Calculated properties

Within r²SCAN, Nb2Si in I4/mcm is found to have a (ρλ)_c of 13.42 10⁻¹⁶ Ω m². Within MACE-MPA-0 (machine-learned potential), AuNa4IBrCl in P2/m (ε_[001] = -0.8%, uniaxial) is found to have a ΔE vs. the undeformed cell of 0.124 meV/atom and a uniaxial stress (+ tensile, − compressive) of -0.174 GPa. Within r²SCAN, Mo2VHf2 in R-3m (ε_[11-20] = +3.6%, uniaxial) is found to have a ⟨ε_⊥⟩ of -1.217 %. AlCrMn in P4/nmm was studied in vdW-DF, where its DOS within ~0.2 eV of E_F equals 0.804 states/eV per atom. Within PET-OMat-S (machine-learned potential), AgSn2P3 in Cc (remark: without LO-TO splitting) is found to have a highest Γ-point phonon frequency of 325 cm-1. Within DFT-LDA, Pt2NbAl in P4/mmm is found to have a formation energy per atom of -0.85 eV atom⁻¹. B5N2P2As in I-4m2 was studied in HSE, where its calculated E_gap equals 1.04 eV. Within N12, beta-cristobalite silica in I-42d ([110], [001] shear strain component = +4.5%) (remark: without LO-TO splitting) is found to have a highest Γ-point phonon frequency of 1181 cm-1. When unstrained SiO2 (rutile (stishovite), P42/mnm) is measured, the highest zone-centre phonon is 967 cm⁻¹ (Raman scattering). Within GGA-PBEsol, CaSrTe2 in P4/mmm is found to have an average volume per atom of 33.8 Å^3/atom. Within r²SCAN, C49 TiSi2 in Cmcm (+4.5% uniaxial strain along [001], other dimensions held) is found to have a DOS within ~0.2 eV of E_F of 0.268 states/eV per atom, a ΔE vs. the undeformed cell of 27.17 meV/atom and a uniaxial stress (+ tensile, − compressive) of 12.98 GPa. zinc blende indium bismuthide was studied in r²SCAN, where its a-axis lattice constant equals 6.757 Å, its theoretical density equals 6.972 g cm⁻³, its average distance from each atom to its closest neighbor equals 2.926 Å and its mean nearest-neighbour (NN) distance of bismuth for a coordination number of 4 equals 2.926 Å. Within r²SCAN, PdIrYLa in F-43m is found to have an electrical resistivity at 300 K of 19.9 micro-ohm cm.